[TPSS] carborundum in C2/m, -3.6% uniaxial deformation along [100]: volume = 10.6 Å^3/atom; vs measured: unstrained SiC (R3m): volume 10.36 Å³/atom (diffraction)
[HISS] Rh₉WCr₂ in P3̄m1 (remark: doubtful: the cell isn't fully relaxed): volume = 13.6 Å^3/atom
[PBEsol] InAuBa₂O₄ in P4/mmm: volume = 18.2 Å^3/atom
[PBEsol] LuAl2N3 in Imm2: volume = 12.2 Å^3/atom
[r2SCAN] BaCuAlSi2 in I-4m2, -0.8% uniaxial strain along [001]: volume = 19.8 Å^3/atom
[PBEsol] AgAuNi₂ in Fm3̄m: volume = 13.5 Å^3/atom
[PET-OMAD-S (machine-learned potential)] Zr4AlGe in I422: volume = 19.8 Å^3/atom
[PBEsol] Ga2NAs in P3m1, +1.5% biaxial strain in the (11-20) plane: volume = 16.8 Å^3/atom
[PBEsol] Ni₃Ti₂ZrSi₃ in P3m1, -1.5% isotropic strain within the (0001) plane: volume = 14.4 Å^3/atom
[MACE-MPA-0 (machine-learned potential)] ZnIr₃ in P6̄m2: volume = 14.4 Å^3/atom
[PBEsol] PdPtHfZn in F4̄3m: volume = 15.9 Å^3/atom
[PBEsol] lithia in Pnma, +1.2% isotropic strain within the (001) plane: volume = 7.7 Å^3/atom; vs measured: unstrained Li2O (Fm-3m): volume 8.22 Å³/atom (diffraction)